Q: What does DFT-HSE06 give for MnTl2Cl2Br4(1 0 1) surface [I4/mmm, no. 139] (5.7-Å-thick slab)?
A: The largest spin moment on one atom is 3.403 μB.

Q: What does PBEsol+SOC give for the (1 0 0) face of uranium nitride chloride (UNCl) [P4/nmm, no. 129] (7.6-Å-thick slab)?
A: The largest spin moment on one atom is 1.660 μB and the largest orbital moment on one atom, in size is 2.606 μB.

Task: estimate the DFT-HSE06 result for the (100) surface of Eu2CN2Cl2 [C2/m] (14.2 Å film).
Answer: largest spin moment on one atom 6.862 μB

Task: estimate the PBEsol+D3(BJ) result for a neutral In vacancy defect (site 2 of 2) in Al3GaIn2P6 [P3m1, no. 156] (36-atom supercell).
Answer: largest spin moment on one atom 0.257 μB

Q: What does TASK give for AuCr4GaS8 [F-43m] (remark: not the ground state)?
A: The largest spin moment on one atom is 3.352 μB.

Task: estimate the DFT-PBEsol result for a 2D slab of Ti2HfTe6 (remark: doubtful).
Answer: largest spin moment on one atom 0.040 μB

Q: What does r2SCAN+D3(BJ)-ATM give for Ba4Ga8PSe15 [P2]?
A: The largest spin moment on one atom is 0.453 μB.

Q: What does HSE06+D3(BJ) give for VTi2Hf2Se10 [C2/m, no. 12]?
A: The largest spin moment on one atom is 1.737 μB.

Q: What does DFT-r2SCAN give for BiMnS2Cl(0 1 0) surface [Pnma, no. 62] (7.7-Å-thick slab) (remark: not the ground state)?
A: The largest spin moment on one atom is 4.449 μB.

Q: What does DFT-HSE06 give for Sb substituting for Be in orthorhombic beryllium silicon nitride (1 out of 8) (remark: doubtful: differences from other cells or methods may come from unequal k-meshes, smearings or other settings)?
A: The largest spin moment on one atom is 0.175 μB.

Q: What does LDA+U give for beta-FeB4O7?
A: The largest spin moment on one atom is 3.575 μB.

Task: estimate the PBEsol+SOC result for FeTlKRbO4 [I-4, no. 82] (remark: not the ground state).
Answer: largest spin moment on one atom 3.739 μB and largest orbital moment on one atom, in size 0.011 μB

Task: estimate the EV93 result for MnCuCs2Cl6 [I4/mmm, no. 139].
Answer: largest spin moment on one atom 4.124 μB

Q: What does HSE12s give for ZnNi2Mn(1 0 0) surface [I4/mmm, no. 139] (7.5-Å-thick slab)?
A: The largest spin moment on one atom is 4.381 μB.

Task: estimate the DFT-HSE06 result for CuGdS2(1 1 0) surface [P21/c, no. 14] (9.3-Å-thick slab).
Answer: largest spin moment on one atom 7.018 μB

Task: estimate the DFT-PBEsol result for Cs2IrOCl5 [Cmcm].
Answer: largest spin moment on one atom 0.782 μB

Task: estimate the N12 result for the (0 0 1) face of copper tungstate (CuWO4) [P21/c, no. 14] (7.9-Å-thick slab) (remark: not the ground state).
Answer: largest spin moment on one atom 0.553 μB

Task: estimate the SOGGA result for Bi2Fe4O9 [Pbam] (remark: not the ground state; doubtful: the moment doesn't fit the electron count, so bands are partly filled on this k-mesh).
Answer: largest spin moment on one atom 3.854 μB
Measurements on it find an ordered moment of 3.73 μB (single crystal, for Fe, 15 K, single-crystal neutron diffraction).

Q: What does DFT-r2SCAN give for VCsS2O8 [P-3, no. 147]?
A: The largest spin moment on one atom is 1.674 μB.

Q: What does DFT-PBEsol give for VTiO4 [Pca21, no. 29]?
A: The largest spin moment on one atom is 0.791 μB.

Q: What does GAM give for a neutral H interstitial in Fr2LuAgBr6 [Fm-3m] (30-atom cell) (remark: doubtful: differences from other cells or methods may come from unequal k-meshes, smearings or other settings)?
A: The largest spin moment on one atom is 0.353 μB.

Task: estimate the PBEsol+SOC result for a (110) film of K2NiO2 (about 11 Å thick, with Fe for the outermost Ni).
Answer: largest spin moment on one atom 3.206 μB and largest orbital moment on one atom, in size 0.121 μB

Q: What does LDA+U give for the (11-20) surface of RbAmO2F2 [R-3m] (4.2 Å film)?
A: The largest spin moment on one atom is 3.383 μB.

Task: estimate the DFT-r2SCAN result for Cu3Nb2O8 [P-1] (remark: not the ground state).
Answer: largest spin moment on one atom 0.681 μB
Measurements on it find an ordered moment of 0.69 μB (triclinic, polar helicoidal magnetic phase, powder, for Cu, 1.6 K).

Task: estimate the N12-SX result for Bi2MnMgS4Cl2 [C2/m, no. 12] (remark: not the ground state).
Answer: largest spin moment on one atom 4.379 μB

Task: estimate the DFT-PBEsol result for the (110) surface of Cs2NaFeCl6 double perovskite [Fm-3m] (7.3 Å film).
Answer: largest spin moment on one atom 3.833 μB

Q: What does BEEF-vdW give for CoIrGe2 [Fm-3m, no. 225]?
A: The largest spin moment on one atom is 1.236 μB.

Task: estimate the DD-RSH-CAM result for Hf substituting for Y in β-yttrium pyrosilicate (1 out of 6) (remark: doubtful: differences from other cells or methods may come from unequal k-meshes, smearings or other settings).
Answer: largest spin moment on one atom 0.372 μB

Q: What does DFT-r2SCAN give for a neutral O vacancy defect (next to 1 Al) in AlMoSr4O8 [Cmmm, no. 65] (28-atom supercell) (remark: doubtful: differences from other cells or methods may come from unequal k-meshes, smearings or other settings)?
A: The largest spin moment on one atom is 1.147 μB.

Q: What does DFT-HSE06 give for the (11-20) surface of LiUO3 [R3c] (10.8 Å film)?
A: The largest spin moment on one atom is 0.870 μB.

Task: estimate the DFT-PBEsol result for a (110) film of ZrCu2In (about 9 Å thick, with Co for the outermost Cu) (remark: doubtful).
Answer: largest spin moment on one atom 0.146 μB

Q: What does DFT-PBEsol give for MnAg2F6 [C2/m, no. 12]?
A: The largest spin moment on one atom is 2.553 μB.